Computed values

CaSn₂Te₃ (Immm) | MACE-MPA-0 (machine-learned potential) | atomic volume: 33.2 A^3/atom
Hf₂CrPt (P4/mmm) | OFR2 | atomic volume: 16.8 A^3/atom
PbVS3 (Cmc21), no spin | PBEsol | atomic volume: 19.8 A^3/atom
Li2PtH6 (Fm-3m), +2% uniaxial strain along [110] | MACE-MPA-0+D3(BJ) (machine-learned potential) | atomic volume: 8.2 A^3/atom
LaBiCu₂O₄ (P-3m1) | WC | atomic volume: 17.7 A^3/atom
HfSn2SiO8 (Immm) | PBEsol | atomic volume: 11.2 A^3/atom
Nb5Mo3 (P4/mmm), -1.6% uniaxial strain along [001] | PET-MAD-S 1.6 (machine-learned potential) | atomic volume: 17.1 A^3/atom
Pb₃In₂Zn₂P₄ (P-3m1) | r2SCAN | atomic volume: 23.1 A^3/atom
Y₂Se₃ (P-3m1) | sX-LDA | atomic volume: 25.5 A^3/atom
Sc₂Pd₄ZnIn (R-3m), +0.75% isotropic strain within the (11-20) plane | PET-OMAD-S (machine-learned potential) | atomic volume: 16.4 A^3/atom
YScTaNbO₈ (P2), +1% strain applied along the [100] axis | r2SCAN | atomic volume: 12.2 A^3/atom
Sc₄Au₃Cu (P4/mmm) | PBEsol | atomic volume: 18.4 A^3/atom
Mg₂CdSn₂S₅ (R3m) | SevenNet-0 (machine-learned potential) | atomic volume: 21.1 A^3/atom
VSn2SSe5 (P3m1) | rev-vdW-DF2 | atomic volume: 23.6 A^3/atom
LuBiO₄ (P2₁/c), +1% strain applied along the [001] axis | HSE06 | atomic volume: 13.2 A^3/atom
Ir₃PtPd (R3m), external pressure of 2.5 GPa | r2SCAN | atomic volume: 14.5 A^3/atom
ordered In₀.₈Ga₀.₂P (I-4) | LDA | atomic volume: 23.8 A^3/atom
CuSn₂Sb₃ (Cm), +0.5% isotropic strain within the (001) plane | r2SCAN | atomic volume: 31.8 A^3/atom
Nb₂VN₃ (Cm), +2.4% strain applied along the [100] axis | MACE-MPA-0 (machine-learned potential) | atomic volume: 10.3 A^3/atom
Zr₆NiSn₂ (P-62m) | GAM | atomic volume: 21.6 A^3/atom
Sr₃NbN₃ (Cmcm) | vdW-DF-cx | atomic volume: 19.8 A^3/atom
Na₂FeC₅N₆H₄O₃ (Pnnm), -3% isotropic strain within the (001) plane | PET-MAD-S 1.6 (machine-learned potential) | atomic volume: 12.7 A^3/atom [experiment: unstrained Na2FeC5N6H4O3 (Pnnm): volume 13.72 Å³/atom (293 K, diffraction)]
Fe₆Cu₃PdIr₂ (P4/mmm) | PBEsol | atomic volume: 12.1 A^3/atom
PdPt5 (C2/m), at 5 GPa | EAM (force field) | atomic volume: 14.7 A^3/atom
Li2BaCd2Ge2 (R-3m) | CHGNet 0.3.0 (machine-learned potential) | atomic volume: 23.7 A^3/atom
Pt₂Ni₃Al₅ (P2/m), -2.4% strain applied along the [001] axis | PET-OMat-S (machine-learned potential) | atomic volume: 13.1 A^3/atom
CCl₄ (Cmc2₁) | HSE06+D3 | atomic volume: 28.8 A^3/atom
La₂NiO₄ (Cmce) | PBEsol (remark: doubtful: it relaxed to a cell whose proportions differ from the given one's by over 8%) | atomic volume: 12.9 A^3/atom [experiment: volume 13.39 Å³/atom (diffraction)]
Hf₂Ge (I4/mcm), -1.6% isotropic strain within the (110) plane | PBEsol | atomic volume: 18.4 A^3/atom
Ti₃Nb₃Ge₄ (Amm2), +1% isotropic strain within the (001) plane | PBEsol | atomic volume: 16.1 A^3/atom
BaY₂Hg₄ (Immm) | HSE06 | atomic volume: 28.3 A^3/atom
HfNiCuAl (P-3m1) | SevenNet-0 (machine-learned potential) | atomic volume: 14.8 A^3/atom